DFT results

Task: estimate the r²SCAN result for Y5LaN6 (space group C2/m, no. 12).
Answer: formation energy -1.9 eV/atom

Q: What does r²SCAN give for WZrO4 (space group Imm2, no. 44)?
A: The average DOS within approximately ±0.2 eV of the Fermi level is 0.573 states/eV per atom.

Task: estimate the DD-RSH-CAM+SOC result for Cs2ZrCl4Br2 (space group C2/m).
Answer: calculated bandgap 6.1 eV

When unstrained HgMoO4 (C2/c) is measured, the volume is 13.58 Å³/atom (diffraction).
Task: estimate the PET-OMat-S (machine-learned potential) result for mercuric molybdate (space group C2/c, no. 15) (uniaxial strain ∥ [100]: +2.4%).
Answer: average volume per atom 15 Å³/atom